[optB88-vdW] Ca2BiTaO6 [I4/m], at 8 GPa: mean electron mass = 0.63 m_e
[DFT-PBEsol] AgCrS2 (silver chromium disulfide) [R3m], uniaxial strain ε = -0.75% along [1-100] (remark: doubtful): mean electron mass = 0.59 m_e
[DFT-PBEsol] Ba2BiTaO6 (barium bismuth tantalum oxide) [Amm2] (remark: doubtful): mean electron mass = 7.37 m_e
[PBEsol+D3(BJ)] InGaAlP3 (indium gallium aluminum phosphide) [Cm], 2 GPa (remark: doubtful): mean electron mass = 0.33 m_e
[DFT-PBEsol] YPb2TaO6 (yttrium lead tantalum oxide) [Amm2]: mean electron mass = 0.45 m_e
[DFT-PBE] Sr2HfZrO6 (strontium hafnium zirconium oxide) [P4/mmm], lattice fixed to that of Ba2HfZrO6: mean electron mass = 0.51 m_e
[DFT-PBE] SnSiO4 [P2_1]: mean electron mass = 0.59 m_e
[DFT-PBEsol] MgZnO2 (magnesium zinc oxide) [P3m1], (0001) in-plane biaxial strain of -2.4%: mean electron mass = 0.26 m_e
[DFT-PBE] Li2CdSiO4 [C222_1]: mean electron mass = 0.48 m_e
[r2SCAN+rVV10] Ca3MnO4 (calcium manganese oxide) [P4/mmm] (remark: not the ground state): mean electron mass = 0.80 m_e
[r2SCAN+D3(BJ)] NbOCl3 (niobium oxytrichloride) [P4_2/mnm], 1.5 GPa: mean electron mass = 1.05 m_e
[DFT-PBEsol] KSrVO4 (potassium strontium vanadate) [Pnma], (100) in-plane biaxial strain of +3% (remark: doubtful): mean electron mass = 4.75 m_e
[DFT (r2SCAN)] YLuO3 (yttrium lutetium oxide) [R-3c]: mean electron mass = 0.49 m_e
[DFT-PBE] corundum-type gallium oxide: mean electron mass = 0.23 m_e; vs observed: Ga2O3 (alpha (corundum, rhombohedral), R-3c): electron mass 0.297 m_e (film, in the basal plane, infrared ellipsometry)
[PBE+rVV10L] h-boron nitride [P6_3/mmc]: mean electron mass = 0.60 m_e
[DFT-PBE] BaSrHf2O6 (barium strontium hafnium oxide) [P4/mmm], uniaxial strain ε = -2% along [010]: mean electron mass = 0.47 m_e
[PBE+D3(BJ)] AlB7N6P2 [Cm]: mean electron mass = 0.66 m_e
[PW91] Ta2O5 [Pmm2], +2.4% biaxial strain in the (001) plane: mean electron mass = 0.54 m_e
[DFT-PBE] Li2NbPO6 [R3]: mean electron mass = 1.73 m_e
[DFT (r2SCAN)] HfGe2SiO8 [P3m1]: mean electron mass = 0.54 m_e
[DFT-PBE] Mg4AlNbO8 (magnesium aluminum niobium oxide) [I-4]: mean electron mass = 0.43 m_e
[DFT-PBE] Zn4SnSiO8 [P2/m]: mean electron mass = 0.22 m_e
[rSCAN] BaAl2ZrO6 [P4/mmm]: mean electron mass = 0.66 m_e
[DFT-PBEsol] ZnSn2O5 (zinc tin oxide) [Cmcm]: mean electron mass = 0.20 m_e